{"compound": "alpha-MgCl2", "space_group": "R-3m", "lab value": "band gap 9.2 eV", "method": "PBE+D3(BJ)", "calculated minimum vertical band gap [eV]": 5.583}
{"compound": "Ge2SSe", "space_group": "P21/m", "system": "sheet, 2 layers", "lab value": "bulk Ge2SSe (alloy, Pnma): smallest direct gap 1.38 eV (polarised absorption and photoreflectance)", "method": "PBE0@PBE", "calculated minimum vertical band gap [eV]": 2.412}